The (001) surface of Mg3Rh2Zn4 (space group C2/m) (7.7 Å film) was studied in HSE06 (remark: doubtful: it includes the strain energy of another functional's geometry), where its surface energy equals 0.9 J/m².
MgZnCdHgTe4 (space group I-4) was studied in HSE06, where its energy of formation equals -0.6 eV per atom.
A Pb substitutional on In in In2Ba3As4 (space group C2/m, #12) (substitution level 1/6) was studied in r2SCAN+rVV10, where its calculated widest gap near the Fermi level equals 0.406 eV and its calculated gap between filled and empty levels equals 0.000 eV.
A neutral Bi-site vacancy (6-fold site) in Bi2Rh3S2 (space group R-3m, #166) (28-atom supercell, referenced to the pure elements) was studied in r2SCAN-L (remark: doubtful: it includes the strain energy of another functional's geometry), where its defect formation energy equals 1.5 eV.
Neutral antisite Ga on the Pt sublattice in GaPtMg2O6 (space group R3, #146) (40-atom supercell, referenced to the pure elements) was studied in PBEsol, where its defect formation energy equals -1.8 eV.
Within PBEsol, a neutral Cu-site vacancy (site 1 of 5) in Cu10HfY (space group Pmmm, #47) (24-atom supercell, referenced to the pure elements) is found to have a defect formation energy of 1.0 eV.
A Pb substitutional on Al in CsCl-type AlPd (substitution level 1/16) was studied in AM05, where its density of states within about 0.4 eV of the Fermi level equals 0.343 states/eV per atom.
Within r2SCAN, Fe2VTiTa2 (space group C2/m, #12) is found to have a volume of 14 Å³ per atom.
Within LDA, a neutral Ni self-interstitial in Zn5Ni3La2 (space group P-4m2, #115) (30 atoms per supercell) is found to have a density of states within about 0.4 eV of the Fermi level of 0.646 states/eV per atom.
Within r2SCAN, L10 CoPt (space group P4/mmm) is found to have a density of states within about 0.4 eV of the Fermi level of 0.837 states/eV per atom, a spin polarisation near the Fermi level of -64.25 % and a largest spin moment on one atom of 2.119 μB. Experiment gives it an ordered moment of 1.7 μB (for Co, on a powder).
Within r2SCAN, a neutral N-site vacancy (next to 4 Ti and 2 Zr) in Ti4Zr3HfN4 (space group Pm, #6) (24 atoms per supercell) is found to have a density of states within about 0.4 eV of the Fermi level of 0.574 states/eV per atom.
A neutral As vacancy (site 3 of 3) in La2Ni3AuAs4 (space group P-4m2) (40-atom cell) was studied in OFR2, where its density of states within about 0.4 eV of the Fermi level equals 0.484 states/eV per atom.
Hg2Cd4SSe5 (space group R3, #146) was studied in DD-PBE0, where its calculated widest gap near the Fermi level equals 0.846 eV and its calculated gap between filled and empty levels equals 0.846 eV.
An I substitutional on Te (site 1 of 2) in Mo3NbSe6Te2 (space group P3m1, #156) (substitution level 1/8) was studied in rVV10, where its density of states within about 0.4 eV of the Fermi level equals 0.373 states/eV per atom.
A (101)-oriented surface of SnV2 (space group I4/mmm, #139) (12.1 Å thick film) was studied in LDA, where its work function equals 3.8 eV.
Within HSE06, a Cl substitutional on F in cubic scandium(III) fluoride (substitution level 1/24) is found to have a lattice constant a of 4.021 Å, a mean distance from the doped site to its 2 nearest neighbours of 2.443 Å and a change in volume per atom of -0.977 %.